Calculated properties

## ZrHfSe4, two-dimensional structure
PBEsol results
unit cell dimension a: 3.736 Å
b-axis lattice constant: 12.91 Å
avg. NN distance rNN: 2.665 Å
distance between the outermost atomic planes: 3.162 Å
shortest center-to-vertex distance in the Se coordination polyhedron: 2.658 Å
longest Se bond length in the first coordination shell: 2.678 Å

## LaSmCuO4 [I4mm]
PBE results
unit cell dimension a: 3.970 Å
unit-cell edge length c: 12.33 Å
ρ: 7.122 g/cc
avg. NN distance rNN: 2.192 Å

## Fe3Ni3Si2 [Pmmm], +1% biaxial strain in the (100) plane
PBE results
unit cell dimension a: 3.395 Å
b-axis lattice constant: 3.676 Å
unit-cell edge length c: 7.184 Å
ρ: 7.404 g/cc
avg. NN distance rNN: 2.462 Å
shortest center-to-vertex distance in the Fe coordination polyhedron: 2.454 Å

## orthorhombic MoSi2C3 [Imm2], -1.5% strain applied along the [100] axis
PBE results
unit cell dimension a: 3.007 Å
b-axis lattice constant: 9.669 Å
unit-cell edge length c: 4.653 Å
ρ: 4.619 g/cc
avg. NN distance rNN: 1.909 Å
shortest center-to-vertex distance in the Si coordination polyhedron: 1.878 Å

## KAlMo2O8 [P-3m1], -2.4% biaxial strain in the (0001) plane
PBE results
unit cell dimension a: 5.474 Å
unit-cell edge length c: 7.504 Å
ρ: 3.292 g/cc
avg. NN distance rNN: 1.874 Å
shortest center-to-vertex distance in the K coordination polyhedron: 2.992 Å
longest K bond length in the first coordination shell: 3.752 Å
experiment: unstrained KAlMo2O8 (P-3m1): a = 5.545, c = 7.07 Å, density = 3.4 g/cm³ (X-ray density)

## orthorhombic CuBe3O4 [Amm2]
PBE results
unit cell dimension a: 2.755 Å
b-axis lattice constant: 6.716 Å
unit-cell edge length c: 7.334 Å
ρ: 3.783 g/cc
avg. NN distance rNN: 1.670 Å

## cubic ReScSr2O6 [Fm-3m]
PBEsol results
unit cell dimension a: 7.972 Å
ρ: 6.587 g/cc
avg. NN distance rNN: 2.122 Å
shortest center-to-vertex distance in the O coordination polyhedron: 1.933 Å
longest O bond length in the first coordination shell: 2.053 Å

## c-boron nitride, at 3 GPa
r2SCAN results
unit cell dimension a: 3.601 Å
ρ: 3.531 g/cc
avg. NN distance rNN: 1.559 Å
shortest center-to-vertex distance in the B coordination polyhedron: 1.559 Å
longest B bond length in the first coordination shell: 1.559 Å
relative volume variation: -0.752 %
experiment: BN (zincblende, F-43m) at ambient pressure: a = 3.615 Å (298 K), density = 3.45 g/cm³ (298 K)